Computed values

ordered Si₂.₅Ge₀.₅C₂ [No. 8], +2.25% shear deformation between [100] and [010]
functional: PET-OMat-S (machine-learned potential)
elastic strain energy: 1.939 meV/atom
shearing stress (τ): 2.127 GPa

divanadium pentoxide, sheet
functional: PBE
a: 3.584 Å
cell parameter along the b axis: 11.29 Å
average nearest-neighbour interatomic distance: 1.697 Å
vertical height h between the lowest and highest atoms: 4.470 Å
minimum distance from V to its nearest neighbors: 1.574 Å
maximum first-shell bond length around vanadium: 1.574 Å

ordered Ga₀.₅Al₀.₅As [No. 26]
functional: MACE-MPA-0 (machine-learned potential)
atomic volume: 23.6 Å^3/atom

elemental sulfur [No. 154], (0001)-plane biaxial strain: +1.5%, cell clamped out of plane
functional: PET-OMAD-S+D3(BJ) (machine-learned potential)
lowest zone-centre optic mode frequency (negative when imaginary): 38.26 cm-1

ordered Mg₀.₅Zn₀.₅O [No. 156], biaxial ε_∥ = +1%, (0001) plane
functional: PW91
atomic volume: 12.4 Å^3/atom

LaYAl2O6 [I-42m], -2.4% uniaxial strain along [100]
functional: PET-MAD-S 1.6 (machine-learned potential)
elastic strain energy: 6.318 meV/atom
uniaxial stress (tension positive): -8.156 GPa

rock salt hafnium(IV) carbide [No. 225]
functional: r2SCAN
atomic volume: 12.5 Å^3/atom

B2 TiRu [No. 221]
functional: PET-OMat-S (machine-learned potential)
atomic volume: 14.6 Å^3/atom
lab value: volume 14.47 Å³/atom (diffraction)